Computed values

PBE run on LiPd2Ga2 [P-3m1, #164] finished: ΔEf = -0.55 eV/atom
r2SCAN+rVV10 run on thallium monotelluride [R-3m, #166] finished: ΔEf = -0.11 eV/atom; vs measured: TlTe (I4/mcm): formation enthalpy = -45 kJ/mol (at 298 K, by electromotive force measurements)
r2SCAN+rVV10 run on Sr3GeN [Cmcm, #63] finished: ΔEf = -0.66 eV/atom
r2SCAN+rVV10 run on CsBaI3 [P4/nmm] finished: ΔEf = -1.92 eV/atom
r2SCAN+rVV10 run on Sc3AlO [P63/mmc, #194] finished: ΔEf = -1.59 eV/atom
PBEsol run on K3Tl5Cu12Te16 [P4/mmm, #123] finished: ΔEf = -0.21 eV/atom
r2SCAN run on 1H-CaAlSi finished: ΔEf = -0.45 eV/atom
optB86b-vdW run on NaSrSCl [P4/mmm] finished: ΔEf = -2.10 eV/atom
r2SCAN run on LuNiSn4 [Cmcm] finished: ΔEf = -0.33 eV/atom
r2SCAN+rVV10 run on Li2AgP [C2/c, #15] finished: ΔEf = -0.49 eV/atom
PBE run on Y3Si2 [P4/mbm, #127] finished: ΔEf = -0.73 eV/atom
r2SCAN run on SrPdPb [Pnma, #62] finished: ΔEf = -0.68 eV/atom
r2SCAN run on Ca3Zr2TiO9 [P21/c] finished: ΔEf = -3.53 eV/atom
PBEsol run on CsSn2 [P-3m1, #164] finished: ΔEf = -0.21 eV/atom
r2SCAN run on LiAuSn [P63/mmc, #194] finished: ΔEf = -0.43 eV/atom
r2SCAN+rVV10 run on RbHgScSe3 [C2/m, #12] finished: ΔEf = -1.25 eV/atom